Calculated properties

[optB86b-vdW] CsCl-type ScRh: formation energy = -1.04 eV/atom [expt.: formation enthalpy -189 kJ/mol]
[B3LYP] spinel ZnCr2S4 (Fd-3m): isotropic shear modulus = 46.9 GPa, isotropic Young's modulus = 119 GPa, isotropic Poisson's ratio = 0.270, elastic constant C11 = 136 GPa, elastic constant C12 = 61.9 GPa, elastic constant C13 = 61.9 GPa
[r2SCAN+D3] schreibersite (triiron phosphide): isotropic shear modulus = 76.8 GPa, isotropic Young's modulus = 202 GPa, isotropic Poisson's ratio = 0.312, elastic constant C11 = 243 GPa, elastic constant C12 = 176 GPa, elastic constant C13 = 118 GPa
[r2SCAN] Cu2O(SO4) (C2/m): formation energy = -1.07 eV/atom [expt.: formation enthalpy -223.8 kcal/mol (single crystal, 298 K)]
[MS2] alpha-zirconium tungstate: isotropic shear modulus = 31.9 GPa, isotropic Young's modulus = 86.3 GPa, isotropic Poisson's ratio = 0.354, elastic constant C11 = 152 GPa, elastic constant C12 = 71.3 GPa, elastic constant C13 = 71.3 GPa [expt.: C11 128.4 GPa (alpha, cubic, 300 K, resonant ultrasound), C12 75.5 GPa (0 K, resonant ultrasound)]
[PBE] tetragonal barium manganese arsenide (BaMn₂As₂) (I4/mmm): formation energy = -0.66 eV/atom
[RPBE] double perovskite Ca₂AlTaO₆: theoretical band gap = 4.22 eV
[r2SCAN] CoCO3 (R-3c) (remark: in its own antiferromagnetic order): magnetic moment = 0.00 μB/atom
[PBE0] hexagonal rhenium tetraboride (ReB₄) (P6₃/mmc): bulk modulus = 337 GPa
[RPBE] geikielite (magnesium titanium trioxide) (R3̄): static dielectric constant = 21.4 [expt.: static permittivity 17]
[HSE06+D3] Ti2Ga (P63/mmc): volume = 15.2 Å³/atom [expt.: volume 16.15 Å³/atom (diffraction)]
[MS2] L12 Fe3Pt (Pm-3m): formation energy = -0.12 eV/atom
[revTPSS] greenockite (cadmium monosulfide) (remark: without LO-TO splitting): highest zone-center phonon = 285 cm-1 [expt.: CdS (F-43m): highest zone-centre phonon 246 cm⁻¹ (film, 4.1 nm, 100 K, in situ resonant Raman)]
[LAK] monoclinic Li₂SO₄·H₂O (P2₁): theoretical band gap = 6.27 eV
[r2SCAN] hausmannite (manganomanganic oxide): elastic constant C66 = 25.4 GPa
[r2SCAN+rVV10, corrected for spin-orbit coupling] hexagonal Ba₃ZnSb₂O₉ (P6₃/mmc): theoretical least direct gap = 3.16 eV